How well do first-principles methods describe NaBaSbSe3 (P21/c)?

Volume
- calculated, HSE: 30.9 Å³/atom
- calculated, r2SCAN+rVV10: 30.09 Å³/atom
- calculated, r2SCANh: 30.82 Å³/atom
- experiment: 30.18 Å³/atom (296 K, diffraction)